Simulation summary

According to PW91, HfTiWC (P-6m2) has a mean atomic volume of 15.3 A^3/atom. According to DFT-r2SCAN, Cu2NiSn (Amm2) has a calculated electronic band gap of 0.00 eV. At the DFT-PBEsol level, α-MoO3 (Pnma) (remark: doubtful: it includes the strain energy of another functional's geometry) shows a structural energy difference relative to the P21/m form of -0.07 meV/atom. At the DFT (LDA) level, B3 AlAs (+2.4% uniaxial strain along [001]) shows an electron band mass of 0.32 mₑ. When unstrained AlAs (F-43m) is measured, the electron mass is 0.35 m_e (density-of-states, approximate). According to PBE+U, RbNiGaF6 (Imma) has a mean atomic volume of 15.4 A^3/atom. At the r2SCAN+rVV10 level, WCo2Ni2Si7 (R3m) (+1% biaxial strain in the (0001) plane) shows a near-Fermi-level density of states (DOS, window half-width ≈ 0.4 eV) of 0.312 states/eV per atom, a strain energy Es of 2.719 meV/atom and an average of the two in-plane principal stresses (tension taken as positive) of 3.468 GPa. According to DFT (LDA), Ge3Si2 (R3m) (-1.6% biaxial strain in the (0001) plane) has an electron band mass of 0.25 mₑ. According to PET-MAD-S 1.6 (machine-learned potential), RbAlO2 (Fd-3m) has a mean atomic volume of 16.1 A^3/atom. Measurements on RbAlO2 (Fd-3m) find a volume of 15.47 Å³/atom (diffraction). According to PET-OMat-S (machine-learned potential), Li2Pt7Pd7 (Cm) (+1.6% biaxial strain in the (010) plane, other dimensions held) has a strain energy Es of 8.693 meV/atom and an average of the two in-plane principal stresses (tension taken as positive) of 5.587 GPa. According to DFT-PBE, NaCo5O3F5 (Cm) (-3% uniaxial strain along [010]) (remark: not the ground state) has a mean atomic volume of 11.6 A^3/atom. According to HSE06@PBE, SnPbSTe (R3m) (at 3 GPa) (remark: doubtful: the gap is so narrow that the bands may be crossed or inverted) has a calculated electronic band gap of 0.05 eV. According to GFN1-xTB (tight binding), a 2D slab of MoSe2 (+3% biaxial strain in its plane) has a calculated electronic band gap of 0.00 eV.